First-principles data

HSE06 gives MgZn₃S₄ (#8) a shortest nearest-neighbor distance of 2.338 Å. PBEsol predicts that the (11-20) surface of FeCo3Pd2 (P-3m1) (7.8 Å film) has an electron work function of 4.56 eV. HSE06 gives MoPd12 (Im-3) (remark: doubtful: it includes the strain energy of another functional's geometry) a formation energy from the elements of -0.04 eV/atom. PBEsol gives a substitutional arsenic impurity at the silicon site (As_Si) (6-fold site) in TiTaSi (#157) (1/9 substitution) (remark: doubtful: the average over energy may be far from the value at the Fermi level itself, and can even change the other way) a mean density of states in a window of roughly ±0.4 eV centred on EF of 0.818 states/eV per atom. PBEsol gives NbNi₂Al (#123) a calculated band gap of 0.00 eV. Measurements on NbNi2Al (Fm-3m) find a band gap of 0 eV (a metal, no gap). r²SCAN gives the (110) surface of AgInSn2 (P4/mmm) (4.7 Å film) an electron work function of 4.51 eV. HSEsol gives the BaMnF₄(010) surface (#36) (15.1 Å thick film) (remark: not the ground state) a net spin moment of 0.83 μB/atom. PBEsol gives Ba2CaPt7Al2 (C2/m) a mean density of states in a window of roughly ±0.4 eV centred on EF of 0.390 states/eV per atom. PET-MAD-S 1.6 (machine-learned potential) gives a neutral scandium vacancy (V_Sc) (15-fold site) in Sc₃Pd₂Zn₇ (#12) (36-atom supercell, referenced to the pure elements) a formation enthalpy of 1.79 eV. r2SCAN+rVV10 gives a neutral iridium vacancy (V_Ir) in IrCo₂Ni (#119) (cell size N_atoms = 32) a mean density of states in a window of roughly ±0.4 eV centred on EF of 0.831 states/eV per atom, an electron spin polarization in an energy window around EF of -51.84 %, a M_tot per cell of 43.89 μ_B and a maximum local spin moment of 2.139 μ_B. r2SCAN+rVV10 gives a substitutional rhodium impurity at the molybdenum site (Rh_Mo) in scheelite-type SrMoO₄ (25% Rh doping) (remark: doubtful) a calculated largest gap near EF of 0.978 eV. LDA gives Bi substituting for Sn in Ba3SnN (Pm-3m) (1 in 8) a mean density of states in a window of roughly ±0.4 eV centred on EF of 1.066 states/eV per atom.